r²SCAN+rVV10 predicts that monoclinic TaPdTe4 [Cm, #8] (under biaxial strain of -0.5% in the (100) plane) has a cell parameter a of 14.16 Å, a b-axis length of 3.799 Å, a c of 6.455 Å, a theoretical density of 8.308 g cm⁻³, an average nearest-neighbour interatomic distance of 2.706 Å and a minimum first-shell distance around Pd of 2.715 Å.

HSE06 gives Cs2TlAlCl6 [Fm-3m] (-1.5% biaxial strain in the (111) plane) a cell parameter a of 10.82 Å, a theoretical density of 3.726 g cm⁻³, an average nearest-neighbour interatomic distance of 2.699 Å, a minimum first-shell distance around Cl of 2.333 Å, a distance from chlorine to the furthest atom in its first coordination sphere of 2.333 Å and a perpendicular strain ε⊥ along the (111) normal of 2.240 %.

r²SCAN+D3(BJ) gives Ta2PdS6 [C2/m] (+2% biaxial strain in the (100) plane) a cell parameter a of 11.88 Å, a b-axis length of 3.342 Å, a c of 10.16 Å, a theoretical density of 6.111 g cm⁻³, an average nearest-neighbour interatomic distance of 2.404 Å and a minimum first-shell distance around S of 2.330 Å. Measurements on Ta2PdS6 (C2/m) find a = 11.787, b = 3.272, c = 9.971 Å (diffraction, on the paper's own axes).

r²SCAN predicts that Mn2B [I4/mcm] has a cell parameter a of 5.022 Å, a c of 4.071 Å, a theoretical density of 7.808 g cm⁻³, an average nearest-neighbour interatomic distance of 2.110 Å, a minimum first-shell distance around B of 2.036 Å and a distance from boron to the furthest atom in its first coordination sphere of 2.147 Å. When it is measured, a = 5.148, c = 4.208 Å (CuAl2 type, X-ray diffraction) and the density is 7.2 g/cm³ (CuAl2 type, directly measured, not X-ray, direct density measurement).

r²SCAN predicts that rhombohedral In6GaP2Sb5 [R3m, #160] has a cell parameter a of 4.470 Å, a c of 76.82 Å, a theoretical density of 5.356 g cm⁻³, an average nearest-neighbour interatomic distance of 2.685 Å, a minimum first-shell distance around Sb of 2.782 Å and a distance from antimony to the furthest atom in its first coordination sphere of 2.843 Å.

r²SCAN+D3(BJ) gives orthorhombic W2MoReSe8 [Imm2, #44] (under biaxial strain of +3% in the (010) plane) a cell parameter a of 3.381 Å, a b-axis length of 25.66 Å, a c of 5.902 Å, a theoretical density of 8.312 g cm⁻³, an average nearest-neighbour interatomic distance of 2.529 Å and a minimum first-shell distance around Se of 2.492 Å.

r²SCAN predicts that monoclinic TaNbCo2 [P21/m, #11] has a cell parameter a of 4.986 Å, a b-axis length of 3.927 Å, a c of 6.061 Å, a theoretical density of 11.51 g cm⁻³, an average nearest-neighbour interatomic distance of 2.526 Å and a conventional unit-cell parameter β of 107.7 °.

HSE06+D3 predicts that α-carbon monoxide (at a pressure of 0.5 GPa) has a cell parameter a of 5.423 Å, a theoretical density of 1.167 g cm⁻³, an average nearest-neighbour interatomic distance of 1.131 Å, a minimum first-shell distance around C of 1.131 Å, a distance from carbon to the furthest atom in its first coordination sphere of 1.131 Å and a volume change of -9.635 %. Measurements on CO (P213) at ambient pressure find a = 5.64 Å (X-ray diffraction). Measurements on CO (α, P213) at ambient pressure find a density of 1.028 g/cm³ (21 K).